First-principles data

Within DFT (PBEsol), O2 Ti1 (space group P4$_{2}$/mnm, no. 136) (same cell size and shape as SnO$_{2}$) is found to have an elastic constant C33 of 234.2 GPa, an elastic constant C44 of 83.84 GPa, a Poisson's ratio (Hill average) of 0.167, a longitudinal speed of sound in a polycrystal of 7.162 km/s, a transverse speed of sound in a polycrystal of 4.528 km/s and an elastic Debye temperature of 644.1 K. As measured, unstrained O2 Ti1 (P42/mnm) has a Poisson's ratio of 0.28 (296 K, purity 99.6%, sample density 4.01 g/cm3). As measured, unstrained O2 Ti1 (rutile, P42/mnm) has a C33 of 483.95 GPa (single crystal, 298 K), a C44 of 124.4 GPa (single crystal, 298 K, adiabatic), a longitudinal speed of sound of 9.21 km/s (isotropic polycrystalline average), a transverse speed of sound of 5400 m/s, or 5.4 km/s (average value) and a Debye temperature of 760 K.

Bi2RuFeO6 (space group R3) (-1.5% uniaxial strain along [0001]) was studied in r2SCAN meta-GGA, where its net magnetic moment equals 0.41 μB per atom.

Within SCAN, CoSi2 (space group P6/mmm) (remark: doubtful: it includes the strain energy of another functional's geometry) is found to have an energy relative to the fluorite structure of 895.0 meV/atom.

Within DFT (PBEsol), Al1 Cu1 (space group Pm-3m, no. 221) (same cell size and shape as NiAl) (remark: without LO-TO splitting) is found to have a highest zone-center phonon frequency of 308 cm⁻¹.

Within DFT (PBEsol), Al2 Lu1 O6 Y1 (space group P-3m1, no. 164) (uniaxial [0001] strain of +2.4%) is found to have a theoretical smallest direct gap of 3.813 eV.

Within PET-MAD-S 1.6 (machine-learned potential), As1 C1 Hf2 Zr1 (space group R3m, no. 160) is found to have a lowest optical phonon at the zone centre (negative if imaginary) of 68.33 cm⁻¹.

Within GW (G0W0 from PBE), Bi2 Ca1 Mg2 (space group P-3m1, no. 164) is found to have a theoretical smallest direct gap of 1.105 eV.

Within DFT (PBE), Dy1 Ge5 Ni8 (space group Pmmn, no. 59) is found to have a formation energy of -0.39 eV per atom.

Co7Ni (space group Pmm2) (+1.5% biaxial strain in the (001) plane, other dimensions held) was studied in DFT-LDA, where its net magnetic moment equals 1.55 μB per atom.

Within DFT (PBEsol), Ge1 O4 Si1 (space group C2, no. 5) is found to have a lattice constant a of 8.926 Å, a lattice constant b of 5.055 Å, a lattice constant c of 8.425 Å, a density of 2.878 g/cm³, a mean distance to the nearest neighbour of 1.674 Å and a β of the conventional cell of 90.88 °.

CoNi2Cu2 (space group R-3m) (-1% biaxial strain in the (0001) plane) was studied in PET-OMat-S (machine-learned potential), where its volume equals 11.0 Å³ per atom.

wurtzite MgO (space group P63mc) was studied in GW (G0W0 from LDA), where its theoretical band gap equals 5.95 eV. Experiment gives MgO (Fm-3m) a band gap of 7.7 eV (direct, optical).

PtSeTe (space group P3m1) (at 0.5 GPa) was studied in PBE+D3(BJ), where its lattice constant a equals 3.919 Å, its lattice constant c equals 4.878 Å, its density equals 10.28 g/cm³, its mean distance to the nearest neighbour equals 2.607 Å, its shortest distance from Se to its first shell of neighbours equals 2.584 Å and its longest distance from Se to its first shell of neighbours equals 2.584 Å.

Co1 Ru1 Si4 (space group P4/mmm, no. 123) was studied in PW91, where its density of states within about 0.2 eV of the Fermi level equals 0.449 states/eV per atom.

Within DFT (PBEsol), cubic HfO$_{2}$ is found to have a volume of 10.5 Å³ per atom. Measurements on it find a volume of 11.15 Å³/atom (diffraction).

Within DFT-LDA, Al1 As4 In3 (space group Cm, no. 8) (+1.5% [001]/[010] shear strain) (remark: doubtful: the gap is so narrow that the bands may be crossed or inverted) is found to have a theoretical smallest direct gap of 0.108 eV.

C7 Pb1 Si4 (space group P-6, no. 174) (at p = 2 GPa) was studied in GW (G0W0 from PBE), where its theoretical band gap equals 0.41 eV.

Within DFT (PBE), Hf1 N3 Nb2 (space group C2/m, no. 12) (remark: doubtful: it includes the strain energy of another functional's geometry) is found to have a formation energy of -1.29 eV per atom.

O5 Ta2 (space group Cmmm, no. 65) (uniaxial [001] strain of +1.5%) was studied in DFT-LDA, where its theoretical smallest direct gap equals 2.544 eV. Experiment gives unstrained O5 Ta2 (Amm2) a band gap of 4.0 eV (powder, diffuse reflectance).

Ga5AlN6 (space group R3) (-1.6% biaxial strain in the (0001) plane) was studied in DFT (PBEsol), where its mean electron effective mass equals 0.21 electron masses.

Within DFT (PBE), orthorhombic K$_{3}$SbS$_{4}$ ((001) plane strained biaxially by +2%, remaining dimensions unchanged) is found to have a hole mass (harmonic mean over directions) of 1.996 m_e, an energy relative to the unstrained cell of 2.256 meV/atom and a mean in-plane stress, positive in tension of 0.620 GPa.

Within DFT (PBEsol), C3 Nb2 W1 (space group P-3m1, no. 164) is found to have a density of states within about 0.2 eV of the Fermi level of 0.408 states/eV per atom.

Within GW (G0W0 from PBE), ZrHfO4 (space group Cmmm) (on the lattice of ZrGeO4) is found to have a theoretical smallest direct gap of 5.726 eV.

BaSnO3 (space group Pm-3m) (on the lattice of BaFeO3) was studied in HSE06 hybrid DFT, where its theoretical smallest direct gap equals 5.005 eV. Experiment gives unstrained BaSnO3 (Pm-3m) a smallest direct gap of 3.5 eV (single crystal, onset of direct absorption, approximate, ellipsometry).

Ge1 O8 Si2 Sn1 (space group Pmmm, no. 47) was studied in DFT (PBEsol), where its volume equals 9.4 Å³ per atom.

Within BLYP, Pb2SeTe (space group R-3m) is found to have a volume of 35.5 Å³ per atom.

Within DFT (PBEsol), O6 Sr2 Ti1 Zr1 (space group P4/mmm, no. 123) is found to have a volume of 12.9 Å³ per atom.

wurtzite MgS (space group P6$_{3}$mc, no. 186) was studied in DFT (PBEsol), where its mean electron effective mass equals 0.25 electron masses.

HfTi3 (space group P-6m2) (on the lattice of HfZr3) was studied in r2SCAN meta-GGA, where its density of states within about 0.2 eV of the Fermi level equals 1.145 states/eV per atom and its mean Fermi velocity equals 2.629 10⁵ m/s.

N1 Ti2 (space group P-3m1, no. 164) (same cell size and shape as Ti$_{2}$O) was studied in DFT (PBEsol), where its mean distance to the nearest neighbour equals 2.066 Å and its mean distance from the N site to its 6 nearest neighbours equals 2.066 Å.

Sr2TiCrO6 (space group P4/mmm) was studied in SevenNet-0 (machine-learned potential) (remark: without LO-TO splitting), where its highest zone-center phonon frequency equals 523 cm⁻¹.

Ge3 Se4 Sn1 (space group Pm, no. 6) (-1.5% isotropic strain within the (001) plane) was studied in rev-vdW-DF2, where its energy relative to the unstrained cell equals 3.402 meV/atom and its mean in-plane stress, positive in tension equals -1.434 GPa.